compound  symmetry  case  functional  remark  result  expt.
NbReSe2Te2  P-6m2, #187  pressure: 3 GPa  PBE+D3(BJ)  -  computed bandgap 0.00 eV  -
WN (tungsten mononitride)  P6_3mc, #186  biaxial ε∥ = -2.4%, (10-10) plane  DFT-PBE  -  average DOS within approximately ±0.2 eV of the Fermi level 0.615 states/eV per atom; average vF 4.104 10⁵ m/s  -
TiCu  P-6m2, #187  pressure: 4.5 GPa  DFT (LDA)  -  average DOS within approximately ±0.2 eV of the Fermi level 1.094 states/eV per atom; average vF 2.861 10⁵ m/s  -
hcp Pt  P63/mmc  -  DFT (LDA)  without LO-TO splitting  highest-frequency Γ mode without LO–TO splitting 193 cm-1  -
MnSi (manganese silicide)  P6_3/mmc, #194  -  MACE-MPA-0 (machine-learned potential)  -  E − E(P213) 760.8 meV per atom  -
ordered Hf0.5Zr0.5O2  R-3m, #166  -  DFT-PBEsol  -  volume 10.7 Å^3/atom  -
BaCaF2Cl2  R3m  -  PBE+D3  -  G_Hill 7.72 GPa; VRH Young's modulus 21.93 GPa; elastic constant C11 63.48 GPa; elastic constant C12 44.49 GPa; elastic constant C13 29.34 GPa  -
ordered AlP0.5As0.5  P-4m2, #115  -  DFT-PBEsol  without LO-TO splitting  highest-frequency Γ mode without LO–TO splitting 437 cm-1  -
TiSeTe  P6_3mc, #186  -  PW91  doubtful: it includes the strain energy of another functional's geometry  ΔHf -0.81 eV atom⁻¹  -
KLi2CuO2  I4mm  -  MACE-MPA-0 (machine-learned potential)  without LO-TO splitting  highest-frequency Γ mode without LO–TO splitting 628 cm-1  -
ordered In0.5Al0.5N  P3m1, #156  uniaxial [0001] strain of -3%  DFT-PBEsol  -  orientationally averaged effective hole mass (harmonic average) 0.488 m0; E_strained − E_unstrained 8.827 meV per atom; longitudinal stress in uniaxial tension (+) or compression (−) -6.998 GPa  -
ScAlO3 (scandium orthoaluminate)  Cm, #8  uniaxial [001] strain of -1.2%  SevenNet-l3i5 (machine-learned potential)  -  volume 11.4 Å^3/atom  unstrained ScAlO3 (Pnma): volume = 9.30 Å³/atom (293 K, diffraction)
Al3As2Sb  I-4m2, #119  -  DFT (LDA)  -  orientationally averaged effective hole mass (harmonic average) 0.195 m0  -
BaSrSn  Imm2, #44  -  DFT-PBE  -  average DOS within approximately ±0.2 eV of the Fermi level 1.060 states/eV per atom  -
InSe (indium(II) selenide)  R3m, #160  (0001) in-plane biaxial strain of +1.5%, no out-of-plane cell relaxation  CHGNet 0.3.0+D3(BJ) (machine-learned potential)  -  E_strained − E_unstrained 2.567 meV per atom; mean in-plane normal stress in the tension-positive convention 0.786 GPa  -
Cd3InAlO6  R3m  -  PBE+D3(BJ)  doubtful: it includes the strain energy of another functional's geometry  ΔHf -1.36 eV atom⁻¹  -
TaVO5  Pmm2, #25  applied [010]–[001] shear of +3%  DFT-r2SCAN  -  avg. NN distance rNN 1.798 Å; shortest O–neighbor distance in the first coordination shell 1.600 Å; largest O–ligand distance in the first coordination shell 2.048 Å  -
WS3 (tungsten(VI) sulfide)  P4/nmm, #129  -  PET-MAD-S 1.6 (machine-learned potential)  -  G_Hill 23.56 GPa; VRH Young's modulus 59.96 GPa; elastic constant C11 136.4 GPa; elastic constant C12 85.33 GPa; elastic constant C13 16.21 GPa; elastic constant C33 29.65 GPa  -
Sb2STe2  P3m1, #156  biaxial ε∥ = -3.6%, (0001) plane  PBE+D3(BJ)  -  volume 27.5 Å^3/atom  -
ordered In0.4Al0.6P  Imm2, #44  biaxial ε∥ = -1%, (100) plane  DFT-PBEsol  -  volume 22.0 Å^3/atom  -
ordered Si1.5Ge1.5N4  Cc, #9  -  DFT-PBEsol  -  average electron effective mass 0.38 m0  -
LiAg3Cl2Br2  P4mm  -2% uniaxial strain along [100]  DFT-PBE  -  c-axis length 11.50 Å; density 5.082 g/cm³; avg. NN distance rNN 2.694 Å; shortest Cl–neighbor distance in the first coordination shell 2.436 Å; largest Cl–ligand distance in the first coordination shell 2.829 Å; mean transverse normal strain 0.970 %  -
IrCo3Si4  R3  -  GFN1-xTB (tight binding)  -  lowest q = 0 optical phonon frequency ν_opt (minus sign if imaginary) 124.1 cm-1  -
ordered W0.5Mo0.5SSe  P-6m2, #187  biaxial ε∥ = -1%, (0001) plane  GW (G₀W₀@PBE)  -  computed bandgap 1.26 eV  W0.5Mo0.5SSe (alloy, P63/mmc): optical gap = 1.74 eV (nanostructure, UV-Vis absorbance)
LaPd2Ge2  I4/mmm  -4.5% uniaxial strain along [001], other dimensions held  DFT-r2SCAN  -  average DOS within approximately ±0.2 eV of the Fermi level 0.445 states/eV per atom; E_strained − E_unstrained 23.41 meV per atom; longitudinal stress in uniaxial tension (+) or compression (−) -8.745 GPa  -
InGa5Te5Se  -  2D slab  HSE06@PBE  doubtful  IP 5.59 eV  -
rhombohedral potassium metaniobate  R3m, #160  initially R3c  DFT-PBEsol  -  density 4.654 g/cm³; avg. NN distance rNN 2.070 Å; a 5.658 Å; c-axis length 6.949 Å; shortest distance between niobium and a neighbouring atom 1.900 Å  KNbO3 (orthorhombic, Amm2): density = 4.617 g/cm³
La2YAl3O9  Cmmm  +3.6% biaxial strain in the (001) plane  HSE06@PBE  -  computed bandgap 4.35 eV  -
YLuTa2O8  C2, #5  -  mBJ  -  orientationally averaged effective hole mass (harmonic average) 2.422 m0  -
CuBiSbCl  R3m, #160  pressure: 1 GPa  DFT (LDA)  doubtful: the gap is so narrow that the bands may be inverted  orientationally averaged effective hole mass (harmonic average) 0.178 m0  -
Li2AgSb  Cmcm, #63  -  MACE-MPA-0 (machine-learned potential)  -  lowest q = 0 optical phonon frequency ν_opt (minus sign if imaginary) 35.13 cm-1  -
TaAs  I41md  on the lattice of TaP  DFT-PBEsol  -  G_Hill 121.6 GPa; VRH Young's modulus 319.8 GPa; elastic constant C11 440.0 GPa; elastic constant C12 266.7 GPa; elastic constant C13 219.5 GPa; elastic constant C33 346.4 GPa  -